Calculated properties

CoInSn (F-43m, no. 216) | HSE06 | DOS near E_F (about ±0.2 eV) 0.459 states/eV per atom | mean Fermi speed 9.155 10⁵ m/s
AgGeBi2Te4 (P2/m, no. 10), under 2 GPa pressure | PBEsol | V/N 27.5 Å³ per atom
SrMg2Ag2 (I4/mmm, no. 139), lattice parameters set to SrMg2Zn2 values | PBEsol | B_0 52 GPa
PbCdSn2Se4 (Imma, no. 74) | r2SCAN | a 8.452 Å | cell parameter along the b axis 8.482 Å | c-axis lattice parameter 11.97 Å | density 6.757 g/cm3 | mean nearest-neighbor separation 2.961 Å
Co4Pd3Ni3 (P3m1, no. 156), +2% uniaxial deformation along [11-20] | HSE06 | DOS near E_F (about ±0.2 eV) 0.298 states/eV per atom | spin polarisation of the electronic states near the Fermi level -24.35 % | maximum local spin moment 2.279 μB
Tl2PbBr4 (C2/m, no. 12), -1.2% uniaxial deformation along [100] | r2SCAN | theoretical smallest direct gap 2.438 eV
Au6SnBi (Pmm2, no. 25) | AM05 | theoretical band-gap energy 0.00 eV
ordered Sb2S1.5SeTe0.5 (P3m1, no. 156), +1.5% uniaxial deformation along [1-100] | MACE-MPA-0+D3(BJ) (machine-learned potential) | strain-induced change in total energy 0.689 meV/atom | uniaxial stress (tension positive) 0.554 GPa
AuRhS2 (P2/c, no. 13), lattice parameters set to AuCoS2 values | PET-OMat-S (machine-learned potential) | G_Hill 34.06 GPa | Hill-averaged Young's modulus 95.49 GPa | Hill-averaged Poisson ratio 0.402 | longitudinal wave velocity of the polycrystalline aggregate 4.815 km s⁻¹ | shear sound speed (polycrystalline) 1.949 km s⁻¹ | θ_D^el 256.3 K
SbAsTe3 (P1, no. 1) | r2SCAN | density 5.732 g/cm3 | mean nearest-neighbor separation 2.821 Å | a 8.373 Å | cell parameter along the b axis 8.547 Å | c-axis lattice parameter 11.79 Å
Ru3Al2Co7 (P3m1) | r2SCAN | DOS near E_F (about ±0.4 eV) 0.902 states/eV per atom | spin polarisation of the electronic states near the Fermi level -32.88 % | maximum local spin moment 1.945 μB
ordered SnS0.2Se0.6Te0.2 (I4mm, no. 107), -2% uniaxial deformation along [001] | HSE06 | a 4.282 Å | c-axis lattice parameter 30.07 Å | density 5.964 g/cm3 | mean nearest-neighbor separation 2.824 Å | shortest Te–X distance (X in the first shell) 3.018 Å | maximum distance from Te to its first-shell neighbors 3.224 Å
MgVO3 (R-3, no. 148), without spin polarization | r2SCAN-L | DOS near E_F (about ±0.4 eV) 0.811 states/eV per atom
C4O6 (P2_1/c, no. 14) | HSE06+D3(BJ) | theoretical smallest direct gap 4.937 eV
PtMoS4 (C2/m, no. 12), lattice parameters set to PtMoSe4 values | rev-vdW-DF2 | DOS near E_F (about ±0.2 eV) 0.563 states/eV per atom
VSi2 (I4/mmm, no. 139) | PBEsol+DMFT | max. long-lived d moment (PM state) 0.164 μB | max. instantaneous d moment 1.831 μB | quasiparticle mass enhancement 1.186
TiAlCu3 (R-3m, no. 166), ordering with R-3m symmetry, 37% of pairs unlike | r2SCAN | V/N 13.2 Å³ per atom
C5H10N2O5 (C2/c, no. 15), under 1.5 GPa pressure | rVV10 (remark: doubtful) | harmonic mean of the directional hole effective masses 8.145 m_e
ScP (P63/mmc) | PBEsol | formation enthalpy -1.42 eV per atom; vs measured: ScP (Fm-3m): formation enthalpy = -343 kJ/mol (298 K, Knudsen effusion at 1767-2209 K)
Ba2PbTiO6 (Fm-3m, no. 225) | WC | harmonic mean of the directional hole effective masses 1.126 m_e
Al2Te5 (C2/m, no. 12), lattice parameters set to Tl2Te5 values | BLYP | DOS near E_F (about ±0.2 eV) 0.507 states/eV per atom
BaLi2SiS3Se (P1, no. 1) | r2SCAN | density 3.236 g/cm3 | mean nearest-neighbor separation 2.370 Å | a 6.199 Å | cell parameter along the b axis 6.202 Å | c-axis lattice parameter 6.224 Å | mean distance d_avg of the 5 nearest atoms from the Li site 2.814 Å
ordered Mg0.5Hg0.25Zn0.25Se0.25Te0.75 (P1, no. 1) | r2SCAN | formation enthalpy -0.77 eV per atom
FePtPdCo (I-4m2, no. 119) | PBEsol | density 13.24 g/cm3 | mean nearest-neighbor separation 2.636 Å | a 3.755 Å | c-axis lattice parameter 7.403 Å | mean distance d_avg of the 12 nearest atoms from the Co site 2.643 Å